Calculated properties

Formula; Space group; Method; Remark; net spin moment [μB per atom]; observed
CoNiAs2; P-3m1; DFT (PBEsol); -; 0.00; -
HgIBr; Cmc21; r2SCAN+rVV10; -; 0.00; -
Sn15GeO32; Fmmm; B3LYP; -; 0.00; -
half-Heusler yttrium palladium bismuthide; F-43m; DFT (r2SCAN); -; 0.00; -
YPd3P2; C2/m; DFT (r2SCAN); -; 0.00; -
KCePd6Se8; Pm-3; DFT (r2SCAN); -; 0.00; -
Sr2GeTe2S2; P2_1/m; r2SCAN+rVV10; -; 0.00; -
Lu2NiMnO6; P21/c; r2SCAN+U; -; 0.50; saturation moment per atom 0.52 μB (2.5 K, magnetometry)
ZrSnO3; R-3; HSE06+D3; -; 0.00; -
TiCrB4; P6/mmm; DFT (r2SCAN); -; 0.33; -
La3N2; P-3m1; r2SCAN+rVV10; the magnetic order is undecided; 0.14; -
Ba7AlTa16O48; P1; DFT (PBEsol); the magnetic order is undecided; 0.01; -
Hf3Zn3N; Fd-3m; r2SCAN+rVV10; -; 0.00; -
Hf5O2; C2/c; DFT (r2SCAN); -; 0.00; -
Zr2TaGe2; P4/mbm; r2SCAN+rVV10; -; 0.00; -
BaPd2Sb2; P4/nmm; DFT (r2SCAN); -; 0.00; -